Computed values

| Formula | Space group | Case | Theory | Remark | Result | measured |
|---|---|---|---|---|---|---|
| La2BiAlO6 | R-3, #148 | - | SevenNet-0 (machine-learned potential) | - | volume 14.3 Å³ per atom | - |
| Sc3In2N5 | C2/m, #12 | (100) slab, film thickness 4.6 Å | HSEsol | - | work function 5.41 eV | - |
| Zr2AlC MAX phase | P63/mmc | neutral Al interstitial, 32-atom cell | DFT (LDA) | - | density of states within about 0.4 eV of the Fermi level 0.353 states/eV per atom | - |
| HfZrSn4S8Se4 | P1, #1 | - | r2SCAN+D3(BJ) | - | lattice constant a 3.706 Å; lattice constant b 6.413 Å; lattice constant c 18.42 Å | - |
| TiAlC2 | R-3m, #166 | - | PET-OMAD-S (machine-learned potential) | - | lowest optical phonon at the zone centre (negative if imaginary) 238.0 cm⁻¹ | - |
| In3GaScAlN6 | Cm, #8 | - | DFT-PBEsol | - | hole mass (harmonic mean over directions) 0.397 m_e; energy of mixing from In3GaAl2N6 and In3GaSc2N6 in the Cm structure -0.259 meV/atom | - |
| gallium monophosphide | - | (110) slab, film thickness 3.9 Å | DFT-PBE | - | surface energy 0.57 J/m² | surface energy = 1.9 J/m² (zinc-blende, (110) face) |
| VTiCN | R3m, #160 | (11-20) slab, film thickness 7.4 Å | DFT-PBEsol | - | density of states within about 0.2 eV of the Fermi level 0.544 states/eV per atom | - |
| ZrSe2 | Pca21 | (100) surface, 10.0 Å film | DFT-PBE | - | computed band gap 0.82 eV | bulk ZrSe2 (P-3m1): band gap = 1.18 eV |
| NaLiPtH4 | I-4m2 | - | PW91 | - | mean electron effective mass 0.53 electron masses | - |
| W3GeSi5 | Fmm2, #42 | (010) slab, film thickness 13.8 Å | r2SCAN+rVV10 | - | work function 4.39 eV | - |
| Zr3VO8 | Immm, #71 | (001) slab, film thickness 3.4 Å | DFT-PBE | doubtful | net magnetic moment 0.08 μB per atom | - |
| Ta2PdS6 | C2/m, #12 | neutral Vac_Ta center, 27-atom simulation cell, with respect to the elemental phases | rev-vdW-DF2 | doubtful: it includes the strain energy of another functional's geometry | formation energy 6.73 eV | - |
| anti-CdCl2-type Cs2O | R-3m | F substituting for O, under +2% of biaxial strain in the (0001) plane, 25% F | DFT-PBEsol | - | lattice constant a 4.207 Å; lattice constant c 26.46 Å; mean distance from the doped site to its 6 nearest neighbours 2.939 Å; change in volume per atom 30.49 % | - |
| ThRu2Ge2 | I4/mmm, #139 | (100) slab, film thickness 6.4 Å | DFT-r2SCAN | - | work function 4.14 eV | - |
| fluorite-type Al2Cu | Fm-3m | neutral Cu vacancy, 48-atom cell, Cu-rich | PW91 | doubtful: it includes the strain energy of another functional's geometry | formation energy 1.42 eV | - |